First-principles data

[r²SCAN+D4] Ag (Fm-3m), +0.75% biaxial strain in the (110) plane: mean atomic volume = 17.2 A^3/atom; vs experimental value: unstrained Ag (Fm-3m): volume = 17.06 Å³/atom (diffraction)
[HSE] Ti3PtTa2 (R-3m, rhombohedral): calculated band gap = 0.00 eV
[HSE] GaIn3Se4 (Cmcm, orthorhombic): E_f = -0.56 eV per atom
[WC] Ir2Nb3V3 (R32, rhombohedral) (remark: doubtful: it includes the strain energy of another functional's geometry): E_f = -0.42 eV per atom
[GW (G0W0@r²SCAN)] Au2LiNaF8 (C2/m, monoclinic): calculated minimum direct band gap = 6.645 eV
[HSE] W2CSi (Pmm2) (remark: without LO-TO splitting): highest phonon wavenumber at q = 0 (without LO–TO splitting) = 677 cm^-1
[AM05] HgZn2CdSSe3 (Cm), +1.5% biaxial strain in the (001) plane: mean atomic volume = 25.0 A^3/atom
[LDA] Ni8WMo (P4/m, tetragonal) (remark: doubtful: it includes the strain energy of another functional's geometry): E_f = -0.13 eV per atom
[vdW-DF] SnBaNa2Br6 (R3, rhombohedral): E_f = -1.91 eV per atom
[HSE] Au2GaSb (R-3m, rhombohedral): calculated band gap = 0.00 eV
[GGA-PBEsol] Rb2CaZnF6 (Fm-3m): conduction-band effective mass = 0.49 m₀
[HSE] SnPdLuLi (F-43m, cubic): mean atomic volume = 18.3 A^3/atom
[LDA] L12 MnNi3 (Pm-3m), -1% uniaxial strain along [001]: net magnetic moment μ = 1.07 μB per atom; vs experimental value: unstrained MnNi3 (Cu3Au(L1_2) type, ordered, Pm-3m): saturation moment per atom = 1.1 μB (extrapolated to 0 K, highest reported value)
[GGA-PBEsol] Au2CrO2 (P-3m1) (remark: without LO-TO splitting): highest phonon wavenumber at q = 0 (without LO–TO splitting) = 551 cm^-1
[SG4] Al3AuP4 (P3m1, trigonal): E_f = -0.25 eV per atom
[r²SCAN] Mo6V4TiZr (C2/m, monoclinic): theoretical density = 8.358 g/cm³, average distance from each atom to its closest neighbor = 2.608 Å, lattice parameter a = 9.022 Å, length of lattice vector b = 6.218 Å, unit cell dimension c = 6.888 Å, ∠(a, c) of the conventional cell = 109.2 °